According to DFT (r2SCAN), Cd3HgS2Se2 (R3m) has a cell length a of 4.256 Å, a lattice parameter c of 41.68 Å, a density of 5.790 g/cm^3, a mean nearest-neighbour (NN) spacing of 2.588 Å, a shortest Cd–neighbor distance in the first coordination shell of 2.543 Å and a longest Cd–neighbour distance in the first coordination sphere of 2.660 Å.
According to DFT (r2SCAN), BaSiO3 (R-3m) (-4.5% uniaxial strain along [1-100], other dimensions held) has a static dielectric constant ε_0 of 16. In the lab, unstrained BaSiO3 (P212121) shows a static permittivity of 11.1 (polycrystal, 92.4% dense, Hakki-Coleman resonator).